{"compound": "AgNS3", "space_group": "R3c", "method": "SevenNet-l3i5 (machine-learned potential)", "remark": "without LO-TO splitting", "highest Γ-point phonon frequency [cm⁻¹]": 709}
{"compound": "SnF2", "space_group": "P41212", "system": "-0.8% uniaxial strain along [100]", "measured": "unstrained SnF2 (P212121): volume = 18.11 Å³/atom (diffraction)", "method": "PET-OMat-S (machine-learned potential)", "V/N [Å3/atom]": 19.3}
{"compound": "In6AlGaSe8", "space_group": "Amm2", "system": "on the lattice of In6AlGaTe8", "method": "DFT (r2SCAN)", "orientationally averaged effective hole mass (harmonic average) [m₀]": 0.719}
{"compound": "HfTa2O6", "space_group": "P-3m1", "method": "MACE-MPA-0 (machine-learned potential)", "remark": "doubtful: it relaxed to a cell whose proportions differ from the given one's by over 8%; without LO-TO splitting", "highest Γ-point phonon frequency [cm⁻¹]": 522}
{"compound": "GeHf2O6", "space_group": "C2", "method": "AM05", "effective mass of electrons [m₀]": 0.59}
{"compound": "Ba2TiPbO6", "space_group": "Amm2", "method": "DFT (PBE)", "remark": "doubtful", "orientationally averaged effective hole mass (harmonic average) [m₀]": 1.248}
{"compound": "Ba2HfPbO6", "space_group": "Cmmm", "system": "on the lattice of Sr2HfPbO6", "method": "GW (G0W0 from PBE)", "calculated direct band gap [eV]": 1.886}
{"compound": "alpha-Al2O3", "system": "at 10 GPa", "measured": "Al2O3 (sapphire, R-3c) at ambient pressure: a = 4.76, c = 12.99 Å; Al2O3 (α, R-3c) at ambient pressure: density = 3.97 g/cm³ (theoretical density)", "method": "DFT (PBE)", "a [Å]": 4.747, "unit cell dimension c [Å]": 12.94, "D_calc [g/cc]": 4.025, "mean nearest-neighbor separation [Å]": 1.849, "Al-site bond length averaged over the 6 nearest neighbours [Å]": 1.907}
{"compound": "ordered Ta0.5Nb0.5O2", "space_group": "P-421m", "system": "under +2.25% shear between [001] and [100]", "method": "DFT (PBEsol)", "density of states within about 0.4 eV of the Fermi energy [states/eV per atom]": 0.457}
{"compound": "Hf2ZrNbO8", "space_group": "P-4m2", "system": "+1% (110) biaxial strain, out-of-plane dimension fixed", "method": "DFT (PBEsol)", "remark": "doubtful", "density of states within about 0.4 eV of the Fermi energy [states/eV per atom]": 0.258}
{"compound": "Zn2HfSnO6", "space_group": "R3", "method": "DFT (PBE)", "lowest optical-branch frequency at the BZ center (negative for an imaginary mode) [cm⁻¹]": 40.73}
{"compound": "TiO2", "space_group": "P3221", "system": "-1.2% biaxial strain parallel to (11-20)", "measured": "unstrained TiO2 (anatase, I41/amd): hole mass = 0.8 m_e (298 K)", "method": "GFN1-xTB (tight binding)", "remark": "doubtful", "orientationally averaged effective hole mass (harmonic average) [m₀]": 2.670}
{"compound": "NaLaZr2O6", "space_group": "P4/mmm", "system": "on the lattice of NaLaTi2O6", "method": "DFT (PBEsol)", "remark": "doubtful", "orientationally averaged effective hole mass (harmonic average) [m₀]": 0.646}
{"compound": "Pb4SnSe5", "space_group": "I4/mmm", "method": "SevenNet-l3i5 (machine-learned potential)", "bulk modulus K [GPa]": 46}
{"compound": "Ru4Ni4Ge3Si5", "space_group": "Pm", "method": "DFT (PBEsol)", "E_f [eV per atom]": -0.51}
{"compound": "ordered InAs0.5Sb0.5", "space_group": "P-4m2", "system": "at 4.5 GPa", "method": "DFT (PBE)", "lowest optical-branch frequency at the BZ center (negative for an imaginary mode) [cm⁻¹]": 27.19}
{"compound": "CuAu-ordered InGaSb2", "space_group": "P-4m2", "method": "DFT (LDA)", "remark": "doubtful", "elastic constant C13 [GPa]": 38.43, "elastic constant C33 [GPa]": 76.18, "elastic constant C44 [GPa]": 32.68}
{"compound": "Ta2O5", "space_group": "Pbam", "system": "under +3.38% shear between [010] and [100]", "method": "DFT (PBEsol)", "energy relative to the unstrained structure [meV atom⁻¹]": 1.857, "shearing stress [GPa]": 1.006}
{"compound": "1T-TiSe2", "system": "at 2 GPa", "measured": "TiSe2 (P-3m1) at ambient pressure: volume = 21.80 Å³/atom (diffraction)", "method": "r2SCAN+rVV10", "V/N [Å3/atom]": 20.9}
{"compound": "KLaHf2O6", "space_group": "Amm2", "method": "rVV10+U", "V/N [Å3/atom]": 14.3}
{"compound": "HfTa3Si4", "space_group": "Pmmm", "system": "at 5 GPa", "method": "DFT (PBEsol)", "a [Å]": 3.572, "b-axis length [Å]": 4.589, "unit cell dimension c [Å]": 7.485, "D_calc [g/cc]": 11.28, "mean nearest-neighbor separation [Å]": 2.579, "shortest Hf–neighbor distance in the first coordination shell [Å]": 2.609}
{"compound": "Sn3ZrS4Se4", "space_group": "P-3m1", "method": "r2SCAN+D3(BJ)", "D_calc [g/cc]": 5.026, "mean nearest-neighbor separation [Å]": 2.631, "a [Å]": 3.744, "unit cell dimension c [Å]": 24.26, "Zr-site bond length averaged over the 6 nearest neighbours [Å]": 2.579}
{"compound": "Hf2P3I3", "space_group": "Pm", "system": "+1.6% biaxial strain in the (001) plane", "method": "PBE+D3(BJ)", "maximum distance from Hf to its first-shell neighbors [Å]": 2.573, "relative change in the (001) interplanar spacing [%]": -1.319}
{"compound": "AlB3N4", "space_group": "C2/m", "method": "rev-vdW-DF2", "a [Å]": 13.58, "b-axis length [Å]": 2.622, "unit cell dimension c [Å]": 9.389, "D_calc [g/cc]": 2.385, "mean nearest-neighbor separation [Å]": 1.485, "∠(a, c) of the conventional cell [°]": 106.0}